Calculated properties

formula; symmetry; case; functional; remark; result; expt.
LaPd2Sn2; C2/m; -; r2SCAN; -; average La-site bond length (18 nearest neighbors) 3.601 Å; -
Rb2ZrBr6; Fm-3m; -; PBEsol; -; calculated direct band gap 2.638 eV; -
HfNb3C2N2; Pmmm; -; r²SCAN+SOC; -; heat of formation -1.06 eV per atom; -
In2NAs; P-4m2; -; PBEsol; -; "mean density of states in a window of roughly ±0.2 eV centred on EF 0.207 states/eV per atom; average Fermi velocity 2.939 10⁵ m/s"; -
TaIr2Ga; I4/mmm; -; r²SCAN+SOC; -; heat of formation -0.65 eV per atom; -
ordered Ge0.5Si0.5O2; Cmmm; under biaxial strain of -1% in the (001) plane; r2SCAN; -; "maximum distance from Ge to its first-shell neighbors 1.894 Å; (001) out-of-plane strain 0.582 %"; -
Cs2LiAlF6; P-3m1; -; LDA; -; V/N 15.1 A^3/atom; -
Ca2SCl2; P-3m1; -; HSE06+BSE; -; "binding energy Eb of the lowest-energy direct exciton 1.103 eV; spectral position of the lowest-energy bright exciton 4.326 eV; refractive index at 589 nm including excitonic effects 1.981"; -
ZrTiCu; I4mm; -; PBEsol; -; V/N 16.7 A^3/atom; -
TbRu2B2; I4/mmm; -0.5% uniaxial strain along [110]; r2SCAN; without LO-TO splitting; ω_max(Γ) 582 cm^-1; -
Hf2CN; Pmma; -; PBEsol; -; "electron-phonon mass enhancement parameter λ 0.734; electronic mean free path ℓ at room temperature 4.684 nm"; -
V3SnO8; Immm; -; PBEsol; -; "Poisson's ratio (Voigt–Reuss–Hill average) 0.307; longitudinal sound velocity vl (polycrystalline) 8.259 km/s; transverse acoustic velocity vT in polycrystalline form 4.362 km/s; Debye temperature derived from elastic moduli 667.9 K"; -
Ga2InSb2; P-3m1; -; PBEsol; -; ρλ figure of merit for c-axis transport 20.96 10⁻¹⁶ Ω m²; -
K3In2GaO6; C2/m; -; HSE06; -; calculated electronic band gap 3.95 eV; -
Cs2SrF4; I4/mmm; under biaxial strain of +0.5% in the (001) plane; HISS+SOC; -; "calculated direct band gap 8.636 eV; energy relative to the unstrained structure 0.256 meV atom⁻¹; mean biaxial stress (tension positive) 0.337 GPa"; -
ordered AlP0.75As0.25; P-4m2; under biaxial strain of +2% in the (001) plane; MACE-MPA-0 (machine-learned potential); -; V/N 21.6 A^3/atom; -
KNaSbH; P3m1; -; PBEsol; without LO-TO splitting; ω_max(Γ) 1587 cm^-1; -
HP-Bi2O3; -; -; CHGNet 0.3.0 (machine-learned potential); -; V/N 16.9 A^3/atom; Bi2O3 (P-421c): volume 16.88 Å³/atom (diffraction)
TiAgB; Cmcm; -; TM; -; V/N 12.4 A^3/atom; -
TiNbZn2; P4/mmm; +2% uniaxial deformation along [100]; WC; -; "mean density of states in a window of roughly ±0.2 eV centred on EF 0.694 states/eV per atom; average Fermi velocity 3.719 10⁵ m/s"; -
RuCuTi2; Fm-3m; -; PBEsol; -; V/N 14.1 A^3/atom; -
TaRuAl; Cmcm; -; PBEsol; -; intrinsic resistivity at 300 K 41.1 μΩ-cm; -
PbHfO3; Ima2; -; mTASK; -; calculated electronic band gap 3.66 eV; PbHfO3 (perovskite, Pbam): band gap 3.4 eV (optical measurement)
Cu3AgBr4; P-43m; -; r²SCANh; doubtful: it includes the strain energy of another functional's geometry; energy of mixing ΔE_mix (reference states: CuBr and AgBr, both in space group F-43m) 10.55 meV atom⁻¹; -